{"compound": "cristobalite SiO2", "space_group": "P4_12_12", "method": "r2SCAN", "atomic volume [Å³ per atom]": 14.3, "observed": "volume = 14.27 Å³/atom (diffraction)"}
{"compound": "ScZrP2", "space_group": "P4/mmm", "method": "r2SCAN", "calculated band-gap energy [eV]": 0.00}
{"compound": "InS", "space_group": "Pnnm", "system": "temperature: 600, bands: hse06, carriers: holes, doping: 19", "method": "perturbation theory (r2SCAN)", "electronic relative permittivity εel provided to AMSET": 7.8}
{"compound": "PbMnO3", "space_group": "P6_3/mmc", "method": "r2SCAN+U", "shear modulus G [GPa]": 67, "tensile modulus [GPa]": 173}
{"compound": "Sr2Ge", "space_group": "Fm-3m", "system": "temperature: 600, bands: hse06, carriers: electrons, doping: 19", "method": "strained cells' stresses (r2SCAN)", "longitudinal modulus used as AMSET input [GPa]": 56}
{"compound": "Rh3GaPb2", "space_group": "P6/mmm", "method": "r2SCAN", "bulk elastic modulus [GPa]": 131}
{"compound": "Pb4Bi3Fe2Cr3O16", "space_group": "P3m1", "method": "r2SCAN+U", "ΔHf [eV atom⁻¹]": -1.56}
{"compound": "Ag2MgSiTe4", "space_group": "I-42m", "method": "r2SCAN+rVV10", "bulk elastic modulus [GPa]": 46}
{"compound": "LiCuAsP3", "space_group": "P21", "method": "HSE06", "calculated smallest direct gap [eV]": 1.54}
{"compound": "Ag2CdSiTe4", "space_group": "I-4", "method": "r2SCAN", "bulk elastic modulus [GPa]": 44}
{"compound": "MgHfS3", "space_group": "R-3", "method": "HSE06", "calculated smallest direct gap [eV]": 3.10}
{"compound": "CeTa3Se6", "space_group": "P6322", "system": "temperature: 300", "method": "Boltzmann equation in r2SCAN", "remark": "without scattering by spins", "r2SCAN BTE lattice thermal conductivity at 300 K, averaged over x, y and z [W m⁻¹ K⁻¹]": 5.56, "lattice thermal conductivity along the least conductive direction at 300 K (r2SCAN) [W m⁻¹ K⁻¹]": 2.68, "lattice thermal conductivity anisotropy κ_max/κ_min at 300 K (r2SCAN)": 2.6}
{"compound": "Sr2LaTa3O11(100)", "space_group": "Pn-3", "method": "r2SCAN", "surface energy γ [J/m^2]": 1.11}
{"compound": "Ba3PdSi5", "space_group": "P-62m", "method": "r2SCAN+rVV10", "shear modulus G [GPa]": 47, "tensile modulus [GPa]": 114}
{"compound": "rutile HfO2", "space_group": "P42/mnm", "method": "r2SCAN, harmonic", "minimum optical phonon frequency at q = 0 (r2SCAN, imaginary given as negative) [cm-1]": 96, "frequency of the top phonon branch at Γ at the r2SCAN level, ignoring LO-TO splitting [cm-1]": 801, "lowest phonon frequency at cell-doubling wave vectors from r2SCAN (negative values denote imaginary modes) [cm-1]": 53, "frequency of the most unstable phonon mode from r2SCAN (negative, or 0 if all modes are stable) [cm-1]": 0, "max. phonon freq. (r2SCAN) [cm-1]": 801, "mean vibrational frequency from the r²SCAN functional [cm-1]": 349, "observed": "HfO2 (P21/c): highest zone-centre phonon = 773 cm⁻¹ (Raman scattering)"}
{"compound": "cubic HfMo2O8", "space_group": "P2_13", "method": "r2SCAN+rVV10", "shear modulus G [GPa]": 31, "tensile modulus [GPa]": 85}